According to MACE-MPA-0 (machine-learned potential), zirconium diselenide in P21/c, monoclinic (remark: doubtful: it includes the strain energy of another functional's geometry) has an E_form of -1.20 eV atom⁻¹.
According to r²SCAN, Sr2ZrHfO6 in P4mm, tetragonal (remark: doubtful: it includes the strain energy of another functional's geometry) has an E_form of -3.65 eV atom⁻¹.
At the GGA-PBE level, Hf2ZrSnS8 in P2/m, monoclinic (remark: doubtful: it includes the strain energy of another functional's geometry) shows an E_form of -1.22 eV atom⁻¹.
At the MACE-MPA-0 (machine-learned potential) level, a free-standing 2D crystal of VSSe shows an E_form of -0.80 eV atom⁻¹.
At the GGA-PBE level, Ga2PAs in F-43m, cubic (remark: doubtful: it includes the strain energy of another functional's geometry) shows an E_form of -0.34 eV atom⁻¹.
At the MS2 level, PdNi7Ge7Si in Pm, monoclinic (remark: doubtful: it includes the strain energy of another functional's geometry) shows an E_form of -0.36 eV atom⁻¹.
According to PBE+D4, sodium bifluoride in R-3m, rhombohedral has an E_form of -2.29 eV atom⁻¹. Experimentally, NaHF2 (R-3m) has a formation enthalpy of -2.3845 eV/atom (298 K).
According to PET-MAD-S 1.6 (machine-learned potential), In4NP2As in R3m, rhombohedral has an E_form of -0.17 eV atom⁻¹.
According to MACE-MPA-0 (machine-learned potential), In2TeSe in P4/mmm, tetragonal has an E_form of -0.13 eV atom⁻¹.
At the PET-OMAD-S (machine-learned potential) level, AuSb4 in C2/c, monoclinic shows an E_form of 0.06 eV atom⁻¹.
At the RPBE level, nickel monosilicide in Pmmn, orthorhombic (remark: doubtful: it includes the strain energy of another functional's geometry) shows an E_form of -0.41 eV atom⁻¹. Experiment gives NiSi (Pnma) a formation enthalpy of -85.772 kJ/mol.
At the MACE-MPA-0 (machine-learned potential) level, MnP-type CrP in Pnma shows an E_form of -0.56 eV atom⁻¹. Measurements on it find a formation enthalpy of -124 kJ/mol (give or take 0.044, at 298 K, by chemical transport).